Computed values

Compound & Space group & Case & expt. & Functional & Remark & Result \\
\hline
ordered Sn$_{0.875}$Si$_{0.125}$ & P$\bar{4}$3m & - & - & r2SCAN+rVV10 & - & V/N 33 Å³ per atom \\
Sn2PbSi & P3m1 & at 4.5 GPa & - & PBE & - & cell parameter a 4.366 Å; lattice parameter c 7.416 Å; calculated density 6.411 g/cm³; mean NN distance 2.643 Å; mean bond length between the Pb site and its 4 nearest neighbours 2.822 Å \\
Hf$_{2}$ZrNb$_{2}$N$_{5}$ & R3m & - & - & PBEsol & - & cell parameter a 3.151 Å; lattice parameter c 38.64 Å; calculated density 10.55 g/cm³; mean NN distance 2.215 Å \\
B2 NiAl & Pm-3m & +2% uniaxial strain along [110], other dimensions held & - & WC & - & DOS within ~0.2 eV of E$_{F}$ 0.431 states/eV per atom; average v$_{F}$ 6.880 10⁵ m/s \\
Ta6CN2 & C2/m & +2.4% biaxial strain in the (001) plane, other dimensions held & - & r2SCAN & - & DOS within ~0.2 eV of E$_{F}$ 0.420 states/eV per atom; elastic strain energy 28.70 meV/atom; mean in-plane stress σ$_{∥}$ (positive = tensile) 13.52 GPa \\
ZnSiO$_{3}$ & Cm & (001) in-plane biaxial strain of -2% & - & rigid-ion Morse (force field) & - & elastic strain energy 9.167 meV/atom; mean in-plane stress σ$_{∥}$ (positive = tensile) -7.490 GPa \\
ordered Si$_{0.1}$Ge$_{0.9}$ & R3m & - & - & GFN1-xTB (tight binding) & - & compression modulus 70 GPa \\
ferroelectric LiTaO3 & R3c & - & band gap = 4.6 eV & GW (G0W0 from PBE) & - & computed band-gap energy 5.3 eV \\
GaAl3O6 & Cm & +2% biaxial strain in the (100) plane, other dimensions held & - & PET-MAD-S 1.6 (machine-learned potential) & - & elastic strain energy 10.25 meV/atom; mean in-plane stress σ$_{∥}$ (positive = tensile) 8.218 GPa \\
SnSrTi2O6 & P4/mmm & - & - & LDA (VWN) & doubtful & m$_{e}$* 0.61 mₑ \\
ordered Hf$_{0.5}$Ti$_{0.5}$Si$_{2}$ & Amm2 & (010) in-plane biaxial strain of -1.2% & - & PBE & - & cell parameter a 3.573 Å; unit-cell edge length b 3.643 Å; lattice parameter c 13.96 Å; calculated density 6.189 g/cm³; mean NN distance 2.529 Å; minimum first-shell distance around Hf 2.668 Å \\
Hf$_{2}$TiGeO$_{8}$ & Cm & - & - & PBEsol & - & m$_{e}$* 5.43 mₑ \\
Hf$_{2}$TiNiSi$_{4}$ & Pm & +5.4% shear deformation between [100] and [010] & - & r2SCAN & - & mean NN distance 2.414 Å; minimum first-shell distance around Ni 2.215 Å; distance from nickel to the furthest atom in its first coordination sphere 2.283 Å \\
wurtzite BN & - & - & BN (F-43m): volume = 5.91 Å³/atom (diffraction) & PBE+D3(BJ) & - & V/N 6 Å³ per atom \\
V2Sn2S7Se & P3m1 & +1% uniaxial strain along [11-20] & - & PBE+D3(BJ) & - & V/N 20 Å³ per atom \\
wurtzite InAs & P6$_{3}$mc & - & InAs (F-43m): volume = 27.79 Å³/atom (diffraction) & PBEsol & - & V/N 28 Å³ per atom \\
Cd$_{2}$PCl & R3m & (0001) in-plane biaxial strain of +2.4% & - & PBEsol & - & cell parameter a 4.392 Å; lattice parameter c 20.12 Å; calculated density 4.316 g/cm³; mean NN distance 2.546 Å; minimum first-shell distance around Cl 2.769 Å; distance from chlorine to the furthest atom in its first coordination sphere 2.993 Å \\
MoSSe & P$\bar{6}$m2 & (0001) in-plane biaxial strain of +0.75% & MoSSe (P3m1): band gap = 1.96 eV (film, 1 layer, 13 K, scanning tunnelling spectroscopy) & GW (G0W0 from PBE) & - & computed band-gap energy 0.9 eV \\
NbW2C2N & P3m1 & - & - & PBE & doubtful: it includes the strain energy of another functional's geometry & formation energy from the elements -0.4 eV per atom \\
TlGaSSe & P$\bar{6}$m2 & uniaxial [11$\bar{2}$0] strain of +1% & - & rVV10 & - & elastic strain energy 0.474 meV/atom; σ (uniaxial, tension positive) 0.496 GPa \\
In$_{3}$GaAl$_{2}$Sb$_{6}$ & P$\bar{4}$m2 & (001) in-plane biaxial strain of -2% & - & MACE-MPA-0 (machine-learned potential) & without LO-TO splitting & highest-frequency Γ mode without LO–TO splitting 292 cm⁻¹ \\
body-centered cubic Ag & - & - & Ag (Fm-3m): volume = 17.06 Å³/atom (diffraction) & PBE & - & V/N 18 Å³ per atom \\
GaAl$_{2}$Sb$_{3}$ & Imm2 & uniaxial [010] strain of +2.25% & - & PBEsol & - & cell parameter a 4.351 Å; unit-cell edge length b 13.34 Å; lattice parameter c 6.076 Å; calculated density 4.603 g/cm³; mean NN distance 2.664 Å; minimum first-shell distance around Al 2.669 Å \\
CoPdGeSi & P4mm & - & - & PBEsol & - & V/N 13 Å³ per atom \\
Dy$_{2}$FeCo$_{2}$Ga$_{9}$ & Cmcm & - & - & PBE & - & cell parameter a 12.68 Å; unit-cell edge length b 7.435 Å; lattice parameter c 9.474 Å \\
ordered Sn$_{0.5}$Ge$_{0.5}$S$_{2}$ & I$\bar{4}$ & +2.4% [100] uniaxial strain, lateral dimensions fixed & - & PBEsol & doubtful & hole effective mass m$_{h}$* harmonically averaged over directions 0.581 mₑ \\
HfFe2 & Fd-3m & spins alternating (001) planes & HfFe2 (MgCu2 type, Fd-3m): saturation moment per atom = 0.973 μB & PBEsol & - & net magnetic moment μ 0.0 μB per atom \\
Al$_{3}$B$_{5}$N$_{8}$ & Pmm2 & - & - & rev-vdW-DF2 & - & V/N 10 Å³ per atom \\
NbCo & Pm$\bar{3}$m & - & - & PBEsol & - & θ$_{D}$ from elastic constants 334.0 K \\
SrHgPI & Pmm2 & - & - & PW91 & doubtful & hole effective mass m$_{h}$* harmonically averaged over directions 0.927 mₑ \\
ordered InGa$_{0.5}$Al$_{0.5}$O$_{3}$ & P$\bar{6}$m2 & - & - & PBE & - & computed minimum direct band gap 1.870 eV \\
ScB$_{2}$N$_{3}$ & Cm & (001) in-plane biaxial strain of +0.5% & - & PBE & - & cell parameter a 10.87 Å; unit-cell edge length b 2.702 Å; lattice parameter c 7.464 Å; calculated density 3.386 g/cm³; mean NN distance 1.588 Å; minimum first-shell distance around Sc 1.991 Å \\